Th2FeB10 (Pbam): calculated and measured properties

Volume
- measured: 10.19 Å³/atom (diffraction)
- calculated, r²SCAN: 10.16 Å³/atom